L12 Pd3Fe (space group #221)
functional: PET-OMat-S (machine-learned potential)
volume: 14.7 Å³/atom

Na2In2S3 (space group #12), +0.8% biaxial strain parallel to (010)
functional: PBE0@PBE
calculated band gap: 2.77 eV

InSb (space group #216), in the unit cell of GaSb
functional: LDA
Poisson's ratio (Hill average): 0.417
longitudinal speed of sound in a polycrystal: 4.348 km/s
transverse speed of sound in a polycrystal: 1.644 km/s
elastic Debye temperature: 183.4 K
measured: unstrained InSb (sphalerite, F-43m): Poisson's ratio = 0.27; unstrained InSb (zincblende, F-43m): Debye temperature = 200 K (from elastic constants)

GeSi2 (space group #8)
functional: B3LYP
remark: doubtful: the step to a band edge, which was taken from another method's bands, may not hold here
calculated band gap: 1.47 eV

ordered Na0.8Li0.2F (space group #166), uniaxial [0001] strain of -0.5%
functional: PBEsol
calculated band gap: 6.34 eV

V6PN2 (space group P-31m)
functional: MACE-MPA-0 (machine-learned potential)
shear modulus (Hill average): 62.12 GPa
Young's modulus (Hill average): 169.0 GPa
elastic constant C11: 264.5 GPa
elastic constant C12: 152.0 GPa
elastic constant C13: 171.1 GPa
elastic constant C33: 306.7 GPa

InGaAl2O6 (space group #8)
functional: PBE+D3(BJ)
calculated smallest direct gap: 3.010 eV

Be12Ta (space group I4/mmm)
functional: r2SCAN+rVV10
density of states within about 0.4 eV of the Fermi level: 0.180 states/eV per atom

CaSrHf2O6 (space group Pmm2), on the lattice of CaSrTi2O6
functional: r2SCAN
remark: doubtful
hole mass (harmonic mean over directions): 2.549 m_e

NbWO4 (space group #65)
functional: PBE
longest distance from Nb to its first shell of neighbours: 2.090 Å

B2 CsCl, +1.5% biaxial strain parallel to (001)
functional: revPBE
remark: without LO-TO splitting
top optical phonon: 64 cm-1
measured: CsCl (Pm-3m): highest zone-centre phonon = 101 cm⁻¹ (film, far-infrared transmission)

hcp Rh, +2.4% axial strain along [11-20] at fixed cross-section
functional: GFN1-xTB (tight binding)
lowest optical phonon at the zone centre (negative if imaginary): 85.05 cm⁻¹

h-BN (space group P63/mmc), -0.8% uniaxial strain along [11-20]
functional: GFN1-xTB (tight binding)
remark: without LO-TO splitting
top optical phonon: 1278 cm-1
measured: unstrained BN (hexagonal, AA' stacking, P63/mmc): highest zone-centre phonon = 1367 cm⁻¹ (infrared spectroscopy)

ordered Hf0.5Zr0.5S2 (space group #125)
functional: PBEsol
remark: doubtful
mean electronic relative permittivity: 13.63
long-wavelength refractive index (mean over directions): 3.692

BiMnTe3 (space group #12)
functional: optB88-vdW
volume: 31.0 Å³/atom

TaSiC2 (space group #186), uniaxial [1-100] strain of +3%
functional: MACE-MPA-0 (machine-learned potential)
volume: 12.6 Å³/atom

3R-MoSSe, -2% biaxial strain parallel to (0001)
functional: PBE
hole mass (harmonic mean over directions): 0.931 m_e

ordered Ga2Se0.5Te2.5 (space group #8)
functional: r2SCAN+rVV10
remark: doubtful: it includes the strain energy of another functional's geometry
energy of formation: -0.21 eV/atom

tetragonal WO3 (space group #129), -2% biaxial strain parallel to (001)
functional: PBE
energy relative to the unstrained cell: 14.60 meV/atom
mean in-plane stress, positive in tension: -8.001 GPa

β-MoSi2 (space group #180)
functional: HSE06
calculated band gap: 0.57 eV

15R-SiC (space group #160)
functional: BLYP
calculated band gap: 2.26 eV
measured: band gap = 2.99 eV (15R)

Li2CdSnS4 (space group #31), +1.2% biaxial strain parallel to (001)
functional: PBE0@PBE
calculated smallest direct gap: 3.645 eV
measured: unstrained Li2CdSnS4 (orthorhombic, Pmn21): band gap = 3.26 eV

ScSi2NbO8 (space group #119)
functional: PBE
calculated band gap: 2.87 eV

Li2TlAl (space group Fm-3m)
functional: PET-MAD-S 1.6 (machine-learned potential)
energy of formation: -0.14 eV/atom

Sr4CuCoN4 (space group #12), +1% biaxial strain parallel to (001)
functional: PBE
remark: doubtful: the gap is so narrow that the bands may be crossed or inverted
calculated smallest direct gap: 0.178 eV

Sn4Ge4Te9S3 (space group #1), uniaxial [100] strain of -4.5%
functional: HSE06@PBE
calculated smallest direct gap: 0.649 eV

CoRuSi2 (space group #99), P = 9 GPa
functional: PBE
calculated band gap: 0.00 eV

Hf3SiO8 (space group #215), in the unit cell of Hf3TiO8
functional: PBE
mean distance to the nearest neighbour: 1.923 Å
mean distance from the Si site to its 4 nearest neighbours: 1.697 Å

TaTi3Si4 (space group Pmmm)
functional: MACE-MPA-0 (machine-learned potential)
volume: 14.8 Å³/atom

ordered Ta0.25Nb0.75N (space group #25), uniaxial [010] strain of -3%
functional: PBE
longest distance from Ta to its first shell of neighbours: 2.258 Å
mean transverse strain: 0.554 %

KC (space group #71)
functional: LDA
shear modulus (Hill average): 8.62 GPa
Young's modulus (Hill average): 23.41 GPa
energy relative to the I41/acd structure: 2.250 meV/atom
Poisson's ratio (Hill average): 0.357
longitudinal speed of sound in a polycrystal: 4.696 km/s

InAlO3 (space group #146)
functional: PBE
density: 5.433 g/cm³
mean distance to the nearest neighbour: 1.970 Å
lattice constant a: 5.146 Å
lattice constant c: 15.18 Å